{"formula": "high-pressure clinoenstatite (MgSiO₃)", "sg": "C2/c", "xc": "B3PW91", "calculated VBM–CBM gap [eV]": 6.93, "expt.": "MgSiO3 (enstatite, Pbca): band gap = 8.8 eV (300 K, normal-incidence specular reflectance)"}
{"formula": "WVB₄", "sg": "Pmmm", "xc": "HSE06 hybrid DFT", "ΔH_f [eV/atom]": -0.43}
{"formula": "ScYCs₂Te₄", "sg": "P-3m1", "xc": "DD-PBE0", "calculated VBM–CBM gap [eV]": 1.84}
{"formula": "HgCd₇Se₇Te", "sg": "P3m1", "xc": "PET-OMat-S (machine-learned potential)", "Hill shear modulus [GPa]": 15.01, "VRH Young's modulus [GPa]": 40.22, "elastic constant C11 [GPa]": 62.53, "elastic constant C12 [GPa]": 34.01, "elastic constant C13 [GPa]": 28.09, "elastic constant C33 [GPa]": 71.67}
{"formula": "NbPd3Pt5", "sg": "Imm2", "xc": "DFT (PBEsol)", "cell volume per atom [Å³/atom]": 14.9}
{"formula": "PuZn2", "sg": "P6/mmm", "xc": "r2SCAN meta-GGA", "cell volume per atom [Å³/atom]": 18.7, "expt.": "PuZn2 (Fd-3m): volume = 19.47 Å³/atom (diffraction)"}
{"formula": "Ru2Nb2C3", "sg": "C2/m", "xc": "r2SCAN meta-GGA", "mean density of states in a window of roughly ±0.2 eV centred on E_F [states/eV per atom]": 0.352}
{"formula": "ordered CaTe₀.₈Se₀.₂", "sg": "C2/m", "xc": "HSE06 hybrid DFT", "calculated E_g^dir [eV]": 2.912}
{"formula": "1T-ZrTe₂", "case": "uniaxially strained by +0.8% along [1-100]", "xc": "r2SCAN+D3(BJ)", "a-axis length [Å]": 4.005, "lattice constant c [Å]": 6.692, "mass per unit volume [g/cm³]": 6.216, "average distance from each atom to its closest neighbor [Å]": 2.903, "minimum first-shell coordination distance d_min of Zr [Å]": 2.903, "maximum distance from Zr to its first-shell neighbors [Å]": 2.908, "expt.": "unstrained ZrTe2 (P-3m1): density = 6.38 g/cm³; unstrained ZrTe2 (octahedral coordination, P-3m1): a = 3.95, c = 6.63 Å"}
{"formula": "NbW3Se6Te2", "sg": "P-6m2", "case": "-0.8% uniaxial strain along [1-100]", "xc": "r2SCAN+D3(BJ)", "cell volume per atom [Å³/atom]": 21.9}
{"formula": "WNa₂Br₆", "sg": "Fm-3m", "xc": "HSE06 hybrid DFT", "ΔH_f [eV/atom]": -0.88}
{"formula": "NbTa₂TiS₈", "sg": "P2/m", "xc": "rVV10", "mean density of states in a window of roughly ±0.4 eV centred on E_F [states/eV per atom]": 0.515}
{"formula": "Ag2ZnGeTe4", "sg": "I-42m", "xc": "r2SCAN meta-GGA", "cell volume per atom [Å³/atom]": 30.6}
{"formula": "Co₆BSiGe", "sg": "P-6", "case": "ferromagnetic order", "xc": "mBEEF", "total magnetic moment per atom [μB per atom]": 0.77}
{"formula": "Sr2OTe", "sg": "P4/nmm", "case": "at 8 GPa", "xc": "B3LYP", "calculated VBM–CBM gap [eV]": 3.03}
{"formula": "Al₂Zn₂Ti₂Hf", "sg": "Cm", "case": "Cm ordered phase, 70% dissimilar pairs", "xc": "HSE06 hybrid DFT", "remark": "doubtful: it includes the strain energy of another functional's geometry", "ΔE vs. Cmmm order [meV atom⁻¹]": -3.397}